Within PBEsol, Li3AgIn2Cl6 (space group C2, monoclinic) is found to have a mean electronic relative permittivity of 4.250 and a long-wavelength refractive index (mean over directions) of 2.062.

ordered Zn0.4Cd0.6S0.2Se0.8 (space group Imm2, orthorhombic) was studied in PBEsol (remark: doubtful), where its mean electronic relative permittivity equals 7.527 and its long-wavelength refractive index (mean over directions) equals 2.744.

Within PBEsol, Pb2SnCdSe4 (space group Pm, monoclinic) (on the lattice of Pb2SnZnSe4) (remark: doubtful) is found to have a mean electronic relative permittivity of 11.17 and a long-wavelength refractive index (mean over directions) of 3.342.

K4AuCl3 (space group Pm-3m, cubic) was studied in LDA, where its mean electronic relative permittivity equals 2.920, its long-wavelength refractive index (mean over directions) equals 1.709 and its birefringence (extraordinary less ordinary index) equals 0.000.

Within r2SCAN, AgHgPS4 (space group Pc) is found to have a mean electronic relative permittivity of 6.605 and a long-wavelength refractive index (mean over directions) of 2.570.

Within LDA, Mg2LiCuV2O8 (space group Amm2, orthorhombic) is found to have a mean electronic relative permittivity of 4.734 and a long-wavelength refractive index (mean over directions) of 2.176.

Within SOGGA, Rb2PdH4 (space group P42/mnm, tetragonal) is found to have a mean electronic relative permittivity of 2.877, a long-wavelength refractive index (mean over directions) of 1.696 and a birefringence (extraordinary less ordinary index) of 0.026.

ilmenite cadmium metastannate (space group R-3, rhombohedral) was studied in r2SCAN+D3(BJ)-ATM, where its mean electronic relative permittivity equals 4.314 and its long-wavelength refractive index (mean over directions) equals 2.077.

When RbPbI3 (Pnma) is measured, the electronic permittivity is 4.82 (film, refractive index from interference). rubidium lead triiodide (RbPbI3) (space group I4/mcm, tetragonal) was studied in PBEsol, where its mean electronic relative permittivity equals 5.699 and its long-wavelength refractive index (mean over directions) equals 2.387.

Ba2CuAuO4 (space group C2/m) was studied in PBEsol (remark: doubtful), where its mean electronic relative permittivity equals 6.592 and its long-wavelength refractive index (mean over directions) equals 2.567.

lutetium niobate (LuNbO4) (space group C2/m, monoclinic) was studied in r2SCAN+D3(BJ)-ATM, where its mean electronic relative permittivity equals 4.055 and its long-wavelength refractive index (mean over directions) equals 2.014.

Within PBEsol, AgBiSTe (space group R3m) (on the lattice of NaBiSTe) (remark: doubtful) is found to have a mean electronic relative permittivity of 18.77 and a long-wavelength refractive index (mean over directions) of 4.333.

Rb4BeAs2 (space group R-3m, rhombohedral) was studied in GAM (remark: doubtful), where its mean electronic relative permittivity equals 4.821 and its long-wavelength refractive index (mean over directions) equals 2.196.

Within LDA, Sr2ZnO2ClBr (space group I4mm, tetragonal) is found to have a mean electronic relative permittivity of 3.984, a long-wavelength refractive index (mean over directions) of 1.996 and a birefringence (extraordinary less ordinary index) of -0.003.

Within r2SCAN+D3(BJ), ordered Ba0.5Ca0.5Te (space group P4/mmm, tetragonal) is found to have a mean electronic relative permittivity of 5.694 and a long-wavelength refractive index (mean over directions) of 2.386.

Within PBEsol, Rb2MgGeO4 (space group I-4, tetragonal) is found to have a mean electronic relative permittivity of 2.969, a long-wavelength refractive index (mean over directions) of 1.723 and a birefringence (extraordinary less ordinary index) of -0.015.

ordered Mg0.5Zn0.5S (space group I-42d, tetragonal) was studied in r2SCAN+D3(BJ)-ATM, where its mean electronic relative permittivity equals 4.507, its long-wavelength refractive index (mean over directions) equals 2.123 and its birefringence (extraordinary less ordinary index) equals 0.015.

Within LDA, Zn2AlBiO6 (space group R3, rhombohedral) (remark: doubtful) is found to have a mean electronic relative permittivity of 5.506 and a long-wavelength refractive index (mean over directions) of 2.347.

Within r2SCAN, In2BiSbS6 (space group Pmn21, orthorhombic) is found to have a mean electronic relative permittivity of 8.098 and a long-wavelength refractive index (mean over directions) of 2.846.

Within r2SCAN+D3(BJ), tin carbide (SnC) (space group P42/mnm, tetragonal) is found to have a mean electronic relative permittivity of 8.770 and a long-wavelength refractive index (mean over directions) of 2.962.

Within PBEsol, ordered In0.25Al0.5Ga0.25Sb (space group I-4, tetragonal) (remark: doubtful) is found to have a mean electronic relative permittivity of 14.76 and a long-wavelength refractive index (mean over directions) of 3.842.

Li2GeSe2Te (space group Imm2, orthorhombic) (+3% biaxial strain in the (001) plane) was studied in r2SCAN (remark: doubtful), where its mean electronic relative permittivity equals 5.938 and its long-wavelength refractive index (mean over directions) equals 2.437.

Rb4OSe (space group P4/mmm, tetragonal) was studied in PBEsol (remark: doubtful), where its mean electronic relative permittivity equals 3.571 and its long-wavelength refractive index (mean over directions) equals 1.890.

Within r2SCAN, Li5PO (space group P4/mmm, tetragonal) is found to have a mean electronic relative permittivity of 4.815 and a long-wavelength refractive index (mean over directions) of 2.194.

Within HLE16, Na2GeBr2Cl2 (space group Cmmm, orthorhombic) (+3% uniaxial strain along [010]) (remark: doubtful) is found to have a mean electronic relative permittivity of 2.919 and a long-wavelength refractive index (mean over directions) of 1.709.

Measurements on SnO2 (P42/mnm) find an electronic permittivity of 4 (rutile) and a refractive index of 2 (mean index). tetragonal rutile stannic oxide was studied in PBEsol (remark: doubtful), where its mean electronic relative permittivity equals 4.698 and its long-wavelength refractive index (mean over directions) equals 2.168.

Within PBEsol, ScAgSe2 (space group C2/m, monoclinic) (remark: doubtful) is found to have a mean electronic relative permittivity of 10.67 and a long-wavelength refractive index (mean over directions) of 3.266.

Experimentally, unstrained Ga2O3 (C2/m) has an electronic permittivity of 3.61 and a refractive index of 1.92 (at 589 nm). β-Ga2O3 (space group C2/m) (+1% biaxial strain in the (001) plane) was studied in r2SCAN+D3(BJ)-ATM, where its mean electronic relative permittivity equals 3.794 and its long-wavelength refractive index (mean over directions) equals 1.948.

In the lab, unstrained InP (F-43m) shows an electronic permittivity of 9.61 (300 K) and a refractive index of 3.45 (at the band-gap energy). Within PBEsol, wurtzite InP (space group P63mc) (-1.6% biaxial strain in the (11-20) plane) (remark: doubtful) is found to have a mean electronic relative permittivity of 11.11 and a long-wavelength refractive index (mean over directions) of 3.333.

Within EV93, SbInO3 (space group R3c, rhombohedral) is found to have a mean electronic relative permittivity of 4.591, a long-wavelength refractive index (mean over directions) of 2.143 and a birefringence (extraordinary less ordinary index) of -0.101.

Within HLE16, CdBeSSe (space group Pmn21, orthorhombic) is found to have a mean electronic relative permittivity of 4.790 and a long-wavelength refractive index (mean over directions) of 2.188.

Within PBEsol, ordered AlAs0.8Sb0.2 (space group I-4m2, tetragonal) (remark: doubtful) is found to have a mean electronic relative permittivity of 10.26, a mean lattice thermal conductivity at 300 K of 32.54 W/(m K), a lattice thermal conductivity across the c axis at 300 K of 38.40 W/(m K), a mean lattice thermal conductivity at 300 K with a single isotope of each element of 32.77 W/(m K) and a long-wavelength refractive index (mean over directions) of 3.203.